According to PBE, a neutral N-on-C antisite in Hf2ZrCN2 (space group Imm2) (30-atom cell, from the pure elements) has a defect formation enthalpy ΔHf of -1.28 eV.
According to LDA, a thin film exposing the (11-20) face of ordered Ga0.5Al0.5N (approximately 8 Å thick, with Y on the outermost Al sites) has an IP of 4.08 eV.
According to r2SCAN, the S_As defect in chalcopyrite BeSiAs2 (space group I-42d) (sublattice concentration 1/16) has a cell parameter a of 5.342 angstrom, a unit-cell parameter c of 10.54 angstrom, a mean distance between the dopant and its 4 nearest neighbours of 2.281 angstrom and a relative change in mean atomic volume of -0.963 %.
At the optB88-vdW level, Mg5ZnO6 (space group P31m) shows a cell volume per atom of 12.3 Å³ per atom.
Experiment gives NiSi (Pnma) a work function of 4.82 eV. At the PBE level, the (001) surface of B20 NiSi (space group P213) (4.5 Å film) shows a vacuum work function of 4.73 eV.
According to PBE, the O_N defect (next to 1 Ga and 3 In) in ordered In0.5Ga0.5N (space group P3m1) ((0001) biaxial strain ε∥ = +1% (ordered-cell indexing), 1 of 18 sublattice sites) (remark: doubtful: it includes the strain energy of another functional's geometry) has a substitutional energy of -2.27 eV.
At the optB86b-vdW level, the (0001) surface of Mn3Sn (space group P63/mmc) (8.6 Å film) shows a vacuum work function of 4.61 eV.
At the PBEsol level, the Ni_Si defect in WGeSi (space group I4mm) (sublattice concentration 1/9) shows a density of states within about 0.4 eV of the Fermi energy of 0.346 states/eV per atom.
At the HSE03 level, a (11-20)-oriented surface of Al2GaNP2 (space group P3m1) (film 7.3 angstroms in thickness) shows an IP of 5.98 eV.
At the PBE+D3(BJ) level, LaBiOSe2 (space group P4/nmm) shows a cell volume per atom of 25.0 Å³ per atom.
Experiment gives AgCl (Fm-3m) an electronic permittivity of 4 and a refractive index of 2 (infrared). At the PBE level, rock-salt silver chloride (space group Fm-3m) shows a relative permittivity εr (electronic contribution, averaged over directions) of 4.987, a long-wavelength index of refraction (isotropic average) of 2.233 and a birefringence (ne − no) of 0.000.
At the PET-OMAD-S (machine-learned potential) level, Na2Ag2SeS (space group P4mm) shows a highest Γ-point phonon frequency of the simulation cell of 209.6 cm⁻¹.
At the SCAN level, TiNb2MoSi8 (space group C222) shows a density of states within about 0.4 eV of the Fermi energy of 0.345 states/eV per atom.
At the PBEsol level, the As_Sn defect (site 4 of 6) in ordered Si0.5Sn0.5 (space group P3m1) (sublattice concentration 1/18) shows a substitutional energy of 0.39 eV.
According to PBE, the neutral O_i defect in Zr3O (space group P6_322) (calculated in a cell of 24 atoms) has a density of states within about 0.4 eV of the Fermi energy of 0.626 states/eV per atom.
At the r2SCAN level, a 2D slab of antimony selenide (Sb2Se3) shows a conduction band minimum below the vacuum level of 4.31 eV.
According to WC, the (10-10) surface of WP (space group P63mc) (10.4 Å film) (remark: doubtful: it includes the strain energy of another functional's geometry) has a surface energy σ of 0.07 J m-2.
According to PBEsol, a 2D slab of Nb2STeSe2 has an average nearest-neighbor distance of 2.535 angstrom, a height difference Δz between the highest and lowest atoms of 3.919 angstrom, a cell parameter a of 6.844 angstrom, a lattice parameter b of 6.850 angstrom, a Se–neighbour distance averaged over the 3 closest atoms of 2.592 angstrom and a Te–neighbour distance averaged over the 3 closest atoms of 2.800 angstrom.
According to r2SCAN+rVV10, Pb substituting for Bi in Cu12AlZnBi2 (space group P-6m2) (25% Pb) has a density of states within about 0.4 eV of the Fermi energy of 0.292 states/eV per atom.
According to r2SCAN, a (010)-oriented surface of ordered GeS0.5Te0.5 (space group Cm) (film 12.1 angstroms in thickness) has an IP of 5.15 eV.
According to rev-vdW-DF2, the neutral H_i defect in rhombohedral graphite (carbon) (space group R-3m) ((0001)-oriented, in-plane biaxial strain of -0.75%, supercell size 32 atoms) (remark: doubtful) has a net spin magnetization integrated over the cell of 0.407 μB and a maximum atom-resolved spin moment of 0.031 μB.
At the r2SCAN level, the (001) surface of NiAl2 (space group Immm) (8.0 Å film) (remark: doubtful: it includes the strain energy of another functional's geometry) shows a surface energy σ of 1.80 J m-2.
At the PBE+D3(BJ) level, the neutral O_i defect in Bi2Sb2Se3Te3 (space group Cm) (calculated in a cell of 30 atoms) shows a theoretical widest band gap in the vicinity of the Fermi level of 0.293 eV and a theoretical highest occupied to lowest unoccupied eigenvalue gap of 0.293 eV.
Experimentally, BiTe (P-3m1) has a = 6.47 Å (298 K). According to PBE+D3(BJ), bismuth monotelluride (BiTe) (space group P-3m1) has a cell parameter a of 4.425 angstrom and a unit-cell parameter c of 23.80 angstrom.